PBEsol predicts that TaSiC2 [Pmn21] (remark: without LO-TO splitting) has a highest optical phonon frequency at Γ of 757 1/cm.

MACE-MPA-0 (machine-learned potential) gives Cu5Al [Cmmm, #65] (remark: without LO-TO splitting) a highest optical phonon frequency at Γ of 276 1/cm.

PET-OMat-S (machine-learned potential) gives ZnLaScCd [F-43m, #216] (remark: without LO-TO splitting) a highest optical phonon frequency at Γ of 137 1/cm.

SevenNet-l3i5 (machine-learned potential) gives ordered Zn0.6Mg0.4S0.2Te0.8 [R3m, #160] (on the lattice of Cd3Mg2STe4) (remark: without LO-TO splitting) a highest optical phonon frequency at Γ of 273 1/cm.

PBEsol predicts that ordered Al0.6Ga0.4P0.2As0.8 [Imm2, #44] (at 1 GPa) (remark: without LO-TO splitting) has a highest optical phonon frequency at Γ of 421 1/cm.

HSE06 gives Pt3CuAl2 [P3m1, #156] (+3.6% biaxial strain in the (0001) plane) (remark: without LO-TO splitting) a highest optical phonon frequency at Γ of 379 1/cm.

r²SCAN gives ordered Ge0.75Sn0.25O2 [Cmmm, #65] (remark: without LO-TO splitting) a highest optical phonon frequency at Γ of 838 1/cm.

PET-OMat-S (machine-learned potential) gives TiMo2Ga [P4/mmm, #123] (remark: without LO-TO splitting) a highest optical phonon frequency at Γ of 312 1/cm.

HSE06 predicts that HfV2B6 [P6/mmm, #191] (remark: without LO-TO splitting) has a highest optical phonon frequency at Γ of 1011 1/cm.

PBEsol predicts that ZnRh2NiC [P4/mmm, #123] (remark: without LO-TO splitting) has a highest optical phonon frequency at Γ of 618 1/cm.

HSE06 gives RhGa2 [I4/mcm, #140] (remark: doubtful; without LO-TO splitting) a highest optical phonon frequency at Γ of 251 1/cm.

MACE-MPA-0 (machine-learned potential) predicts that CuFeI4 [I-4, #82] (remark: not the ground state; without LO-TO splitting) has a highest optical phonon frequency at Γ of 199 1/cm.

r²SCAN predicts that ordered In0.5Al2.5N2As [R3, #146] (+2.4% biaxial strain in the (0001) plane) (remark: without LO-TO splitting) has a highest optical phonon frequency at Γ of 758 1/cm.

MACE-MPA-0 (machine-learned potential) predicts that In6Sb3Te2Se [C2/m, #12] (remark: without LO-TO splitting) has a highest optical phonon frequency at Γ of 110 1/cm.

PBEsol gives In4AlSb5 [I-4m2] (remark: without LO-TO splitting) a highest optical phonon frequency at Γ of 300 1/cm.

PET-OMat-S (machine-learned potential) predicts that LuTaSe4 [P2/c, #13] (-3% uniaxial strain along [010]) (remark: without LO-TO splitting) has a highest optical phonon frequency at Γ of 259 1/cm.

r²SCAN gives Sr2OI2 [Ibam, #72] (+2% biaxial strain in the (100) plane, other dimensions held) (remark: without LO-TO splitting) a highest optical phonon frequency at Γ of 435 1/cm.

PET-OMat-S (machine-learned potential) gives YNiAs [P63/mmc, #194] (remark: without LO-TO splitting) a highest optical phonon frequency at Γ of 262 1/cm.

SevenNet-0 (machine-learned potential) gives strontium stannate [Cmcm, #63] (remark: without LO-TO splitting) a highest optical phonon frequency at Γ of 593 1/cm.

r²SCAN predicts that Cd2Zn5Te7 [R3m, #160] (remark: without LO-TO splitting) has a highest optical phonon frequency at Γ of 196 1/cm.

PET-OMAD-S (machine-learned potential) gives Ag3AlB8 [P6/mmm] (remark: without LO-TO splitting) a highest optical phonon frequency at Γ of 865 1/cm.

r²SCAN gives Cd2SiSeS3 [P1, #1] (remark: without LO-TO splitting) a highest optical phonon frequency at Γ of 511 1/cm.

PET-MAD-S 1.6 (machine-learned potential) predicts that In4GeP2S [I-42m, #121] (remark: without LO-TO splitting) has a highest optical phonon frequency at Γ of 308 1/cm.

r²SCAN predicts that KAlSi [P63/mmc, #194] (remark: without LO-TO splitting) has a highest optical phonon frequency at Γ of 450 1/cm.

CHGNet 0.3.0 (machine-learned potential) gives kotulskite (palladium monotelluride) [P63/mmc, #194] (remark: without LO-TO splitting) a highest optical phonon frequency at Γ of 119 1/cm.

r²SCAN predicts that TiAg2Al [Fm-3m, #225] (remark: without LO-TO splitting) has a highest optical phonon frequency at Γ of 232 1/cm.

PBEsol predicts that ordered CuIn0.5Ga0.5O2 [P2/m, #10] (remark: without LO-TO splitting) has a highest optical phonon frequency at Γ of 678 1/cm.

MACE-MPA-0 (machine-learned potential) predicts that Ti3RuAg4 [P4/mmm] (remark: without LO-TO splitting) has a highest optical phonon frequency at Γ of 229 1/cm.

PET-MAD-S 1.6 (machine-learned potential) predicts that BaMg2S3 [P-3m1, #164] (remark: without LO-TO splitting) has a highest optical phonon frequency at Γ of 344 1/cm.

r²SCAN gives CaPdAu4 [F-43m, #216] (remark: without LO-TO splitting) a highest optical phonon frequency at Γ of 228 1/cm.

r²SCAN gives ordered Ba0.5Ca0.5S [R-3m, #166] (remark: without LO-TO splitting) a highest optical phonon frequency at Γ of 250 1/cm.

PBEsol gives Ca3WO6 [C2/m] (remark: without LO-TO splitting) a highest optical phonon frequency at Γ of 808 1/cm. Experimentally, Ca3WO6 (P21/c) has a highest zone-centre phonon of 811 cm⁻¹ (powder, Raman).